DFT results

With HSE06@PBE, we obtain for a (110)-oriented surface of cubic aluminum nitride (space group F-43m, cubic) (4.6 Å thick) a calculated energy band gap of 2.90 eV. When bulk AlN (zinc blende, F-43m) is measured, the band gap is 5.34 eV (indirect).

With PBE+D3(BJ), we obtain for a two-dimensional crystal of silicon disulfide (space group P21/c, monoclinic) (layer count 2) a mh* (harmonic average over directions) of 1.190 m_0.

Calculations on N4 O3 Si3 Y2 (space group P-421m, tetragonal) with PBEsol yield a unit-cell edge length a of 7.580 angstrom, a lattice parameter c of 4.884 angstrom, a density of 4.332 g cm⁻³, an avg. NN distance rNN of 1.796 angstrom and a mean bond length at the Y site for 9-fold coordination of 2.537 angstrom. Measurements on N4 O3 Si3 Y2 (P-421m) find a = 7.599, c = 4.911 Å (time-of-flight neutron powder diffraction).

With MACE-MPA-0+D3(BJ) (machine-learned potential), we obtain for a (100)-oriented surface of rutile stannic oxide (space group P42/mnm, tetragonal) (11.9 Å thick) a surface energy γ of 1.48 J/m2.